Formula, Space group, System, Method, Remark, Result, experiment
Sn2CGe, P-4m2, -, MACE-MPA-0 (machine-learned potential), -, polycrystalline shear modulus in the Voigt-Reuss-Hill approximation 26.68 GPa; Hill Young's modulus E_H 71.81 GPa; C11 113.7 GPa; C12 46.04 GPa; C13 67.56 GPa; C33 112.1 GPa, -
InN, F-43m, -, PBE, -, polycrystalline shear modulus in the Voigt-Reuss-Hill approximation 50.87 GPa; Hill Young's modulus E_H 133.9 GPa; C11 158.7 GPa; C12 102.3 GPa; C44 75.54 GPa, -
SnSiO4, C2221, -, SevenNet-l3i5 (machine-learned potential), -, polycrystalline shear modulus in the Voigt-Reuss-Hill approximation 15.95 GPa; Hill Young's modulus E_H 29.36 GPa; highest Γ-point phonon frequency of the simulation cell 997.1 cm⁻¹, -
trigonal Ge3S2Se, P-3m1, -, PBEsol, -, polycrystalline shear modulus in the Voigt-Reuss-Hill approximation 51.64 GPa; Hill Young's modulus E_H 124.3 GPa; C11 134.8 GPa; C12 28.36 GPa; C13 46.81 GPa; C33 114.9 GPa, -
Nd2Ti2O5Se, P4/mmm, -, SevenNet-l3i5 (machine-learned potential), -, polycrystalline shear modulus in the Voigt-Reuss-Hill approximation 40.66 GPa; Hill Young's modulus E_H 110.5 GPa; C11 274.7 GPa; C12 132.6 GPa; C13 60.71 GPa; C33 174.7 GPa, -
trigonal AlScCu2O4, P-3m1, -, SevenNet-l3i5+D3(BJ) (machine-learned potential), -, polycrystalline shear modulus in the Voigt-Reuss-Hill approximation 50.47 GPa; Hill Young's modulus E_H 136.7 GPa; C11 210.8 GPa; C12 85.93 GPa; C13 104.3 GPa; C33 500.4 GPa, -
tetragonal YPt2AgO4, I4/mmm, -, MACE-MPA-0 (machine-learned potential), -, polycrystalline shear modulus in the Voigt-Reuss-Hill approximation 42.65 GPa; Hill Young's modulus E_H 118.1 GPa; C11 190.5 GPa; C12 169.5 GPa; C13 93.67 GPa; C33 497.0 GPa, -
trigonal SnSi5Ge6, P3m1, -, PET-MAD-S 1.6 (machine-learned potential), -, polycrystalline shear modulus in the Voigt-Reuss-Hill approximation 41.78 GPa; Hill Young's modulus E_H 105.2 GPa; C11 133.5 GPa; C12 45.22 GPa; C13 36.86 GPa; C33 148.5 GPa, -
monoclinic Nb3Ta2N5, C2/m, -, SevenNet-l3i5 (machine-learned potential), -, polycrystalline shear modulus in the Voigt-Reuss-Hill approximation 79.17 GPa; Hill Young's modulus E_H 216.8 GPa; Poisson's ratio (Voigt–Reuss–Hill average) 0.369; longitudinal sound velocity v_l (polycrystalline) 5.973 km s⁻¹; transverse acoustic velocity v_T in polycrystalline form 2.719 km s⁻¹; elastic-constant Debye temperature T_D 410.1 K, -
monoclinic Sc4Se3Te3, C2, -, PET-OMAD-S (machine-learned potential), -, polycrystalline shear modulus in the Voigt-Reuss-Hill approximation 16.08 GPa; Hill Young's modulus E_H 41.34 GPa; Poisson's ratio (Voigt–Reuss–Hill average) 0.285; longitudinal sound velocity v_l (polycrystalline) 3.193 km s⁻¹; transverse acoustic velocity v_T in polycrystalline form 1.750 km s⁻¹; elastic-constant Debye temperature T_D 197.9 K, -
monoclinic Mo5TaN6, C2/m, -, PET-MAD-S 1.6 (machine-learned potential), -, polycrystalline shear modulus in the Voigt-Reuss-Hill approximation 157.8 GPa; Hill Young's modulus E_H 399.0 GPa; Poisson's ratio (Voigt–Reuss–Hill average) 0.265; longitudinal sound velocity v_l (polycrystalline) 6.962 km s⁻¹; transverse acoustic velocity v_T in polycrystalline form 3.940 km s⁻¹; elastic-constant Debye temperature T_D 602.7 K, -
trigonal WNbTiC3, P3m1, -, MACE-MPA-0 (machine-learned potential), -, polycrystalline shear modulus in the Voigt-Reuss-Hill approximation 169.2 GPa; Hill Young's modulus E_H 432.3 GPa; C11 541.3 GPa; C12 193.8 GPa; C13 239.0 GPa; C33 489.1 GPa, -
zinc(II) oxide (ZnO), -, -, MACE-MPA-0+D3(BJ) (machine-learned potential), -, polycrystalline shear modulus in the Voigt-Reuss-Hill approximation 38.97 GPa; Hill Young's modulus E_H 107.0 GPa; total energy per atom referenced to the zinc-blende (B3) structure -3.97 meV/atom; Poisson's ratio (Voigt–Reuss–Hill average) 0.373; longitudinal sound velocity v_l (polycrystalline) 5.890 km s⁻¹; transverse acoustic velocity v_T in polycrystalline form 2.648 km s⁻¹, "shear modulus = 45 GPa (hexagonal, 293 K, polycrystal average from single-crystal data), Young's modulus = 124 GPa (wurtzite), Poisson's ratio = 0.35, longitudinal speed of sound = 6400 m/s (hexagonal, point group 6mm, single crystal, extensional mode), transverse speed of sound = 2.84 km/s (Voigt-Reuss-Hill average of measured elastic constants)"
cubic magnesium metastannate (MgSnO3), Pm-3m, -, PBE, -, polycrystalline shear modulus in the Voigt-Reuss-Hill approximation 69.38 GPa; Hill Young's modulus E_H 180.9 GPa; C11 294.6 GPa; C12 83.51 GPa; C44 52.06 GPa, -
Ga5ScN6, P3m1, -, PET-OMAD-S+D3(BJ) (machine-learned potential), -, polycrystalline shear modulus in the Voigt-Reuss-Hill approximation 76.84 GPa; Hill Young's modulus E_H 201.6 GPa; C11 303.1 GPa; C12 124.7 GPa; C13 104.2 GPa; C33 332.9 GPa, -
trigonal GaInSb2, P3m1, -, PBE+D3(BJ), doubtful, polycrystalline shear modulus in the Voigt-Reuss-Hill approximation 23.22 GPa; Hill Young's modulus E_H 59.32 GPa; C11 77.07 GPa; C12 30.42 GPa; C13 22.33 GPa; C33 95.85 GPa, -
Ga2AlP2Sb, P3m1, on the lattice of Ga2AlAs2Sb, PET-MAD-S 1.6 (machine-learned potential), -, polycrystalline shear modulus in the Voigt-Reuss-Hill approximation 37.69 GPa; Hill Young's modulus E_H 89.91 GPa; C11 101.0 GPa; C12 23.46 GPa; C13 18.86 GPa; C33 115.0 GPa, -
α-PbO2-type magnesium difluoride, -, -, PBEsol, -, polycrystalline shear modulus in the Voigt-Reuss-Hill approximation 48.25 GPa; Hill Young's modulus E_H 123.7 GPa; highest Γ-point phonon frequency of the simulation cell 508.5 cm⁻¹; Poisson's ratio (Voigt–Reuss–Hill average) 0.282; longitudinal sound velocity v_l (polycrystalline) 7.069 km s⁻¹; transverse acoustic velocity v_T in polycrystalline form 3.893 km s⁻¹, "MgF2 (P42/mnm): Poisson's ratio = 0.269; MgF2 (rutile, P42/mnm): longitudinal speed of sound = 7.4 km/s (polycrystal), transverse speed of sound = 4.14 km/s (polycrystal); MgF2 (tetragonal, P42/mnm): shear modulus = 54.66 GPa, Young's modulus = 117 GPa (ceramic)"
MnGaSe2I, P2/m, -, MACE-MPA-0 (machine-learned potential), not the ground state, polycrystalline shear modulus in the Voigt-Reuss-Hill approximation 10.23 GPa; Hill Young's modulus E_H 27.85 GPa; Poisson's ratio (Voigt–Reuss–Hill average) 0.361; longitudinal sound velocity v_l (polycrystalline) 3.090 km s⁻¹; transverse acoustic velocity v_T in polycrystalline form 1.439 km s⁻¹; elastic-constant Debye temperature T_D 159.8 K, -
tetragonal AlCuAg2, P4/mmm, -, EAM (force field), -, polycrystalline shear modulus in the Voigt-Reuss-Hill approximation 40.54 GPa; Hill Young's modulus E_H 109.6 GPa; C11 155.3 GPa; C12 105.7 GPa; C13 106.5 GPa; C33 156.6 GPa, -
tetragonal niobyl arsenate (NbAsO5), P4/nmm, -, PBEsol, -, polycrystalline shear modulus in the Voigt-Reuss-Hill approximation 53.50 GPa; Hill Young's modulus E_H 137.3 GPa; C11 249.5 GPa; C12 61.26 GPa; C13 62.20 GPa, -
cubic Cd2Pt, Fm-3m, -, MACE-MPA-0 (machine-learned potential), -, polycrystalline shear modulus in the Voigt-Reuss-Hill approximation 14.23 GPa; Hill Young's modulus E_H 40.20 GPa; C11 92.29 GPa; C12 68.81 GPa; C44 16.18 GPa, -
trigonal PdCo5, P-3m1, -, EAM (force field), -, polycrystalline shear modulus in the Voigt-Reuss-Hill approximation 60.14 GPa; Hill Young's modulus E_H 162.7 GPa; C11 256.8 GPa; C12 157.2 GPa; C13 125.8 GPa; C33 321.0 GPa, -
rhombohedral Ga4InP3As2, R3m, -, PET-OMAD-S (machine-learned potential), -, polycrystalline shear modulus in the Voigt-Reuss-Hill approximation 36.56 GPa; Hill Young's modulus E_H 93.18 GPa; C11 124.5 GPa; C12 44.00 GPa; C13 36.19 GPa; C33 137.7 GPa, -
monoclinic In8P5Sb3, Pm, -, PET-MAD-S 1.6 (machine-learned potential), -, polycrystalline shear modulus in the Voigt-Reuss-Hill approximation 25.33 GPa; Hill Young's modulus E_H 65.81 GPa; Poisson's ratio (Voigt–Reuss–Hill average) 0.299; empirical-model Hv 3.824 GPa; longitudinal sound velocity v_l (polycrystalline) 4.140 km s⁻¹; transverse acoustic velocity v_T in polycrystalline form 2.216 km s⁻¹, -
rutile hafnium dioxide, P42/mnm, -, r²SCAN+D3(BJ)-ATM, -, polycrystalline shear modulus in the Voigt-Reuss-Hill approximation 108.7 GPa; Hill Young's modulus E_H 281.6 GPa; C11 286.9 GPa; C12 203.6 GPa; C13 156.0 GPa, "HfO2 (P21/c): shear modulus = 109.2 GPa (powder, sonic resonance at room temperature); HfO2 (monoclinic, P21/c): Young's modulus = 240 GPa (298 K)"
cubic SnZrSr2O6, Fm-3m, at the lattice parameters of Ba2ZrSnO6, MACE-MPA-0 (machine-learned potential), -, polycrystalline shear modulus in the Voigt-Reuss-Hill approximation 75.22 GPa; Hill Young's modulus E_H 186.0 GPa; C11 231.4 GPa; C12 60.84 GPa; C44 69.16 GPa; Poisson's ratio (Voigt–Reuss–Hill average) 0.237, -
alpha-PbO2-type stannic oxide, Pbcn, -, PBE, -, polycrystalline shear modulus in the Voigt-Reuss-Hill approximation 78.18 GPa; Hill Young's modulus E_H 203.0 GPa; relative energy (rutile phase = 0) 18.04 meV/atom, "SnO2 (P42/mnm): Young's modulus = 263 GPa (298 K); SnO2 (cassiterite (rutile structure), P42/mnm): shear modulus = 101.8 GPa (298 K, isotropic average)"
tetragonal indium(II) telluride, I4/mcm, -, PBEsol, -, polycrystalline shear modulus in the Voigt-Reuss-Hill approximation 16.88 GPa; Hill Young's modulus E_H 41.65 GPa; C11 40.26 GPa; C12 11.45 GPa; C13 19.34 GPa; C33 63.50 GPa, -
orthorhombic GaInAsSb, Pmm2, -, PET-OMAD-S (machine-learned potential), -, polycrystalline shear modulus in the Voigt-Reuss-Hill approximation 24.64 GPa; Hill Young's modulus E_H 63.47 GPa, -
rhombohedral Ga5BN6, R3, -, GFN1-xTB (tight binding), -, polycrystalline shear modulus in the Voigt-Reuss-Hill approximation 63.56 GPa; Hill Young's modulus E_H 162.0 GPa; C11 211.5 GPa; C12 78.31 GPa; C13 65.74 GPa; C33 236.5 GPa, -
Ti4MoCN4, R3m, -, PET-OMat-S (machine-learned potential), -, polycrystalline shear modulus in the Voigt-Reuss-Hill approximation 145.2 GPa; Hill Young's modulus E_H 370.1 GPa; C11 470.5 GPa; C12 165.9 GPa; C13 185.2 GPa; C33 440.7 GPa, -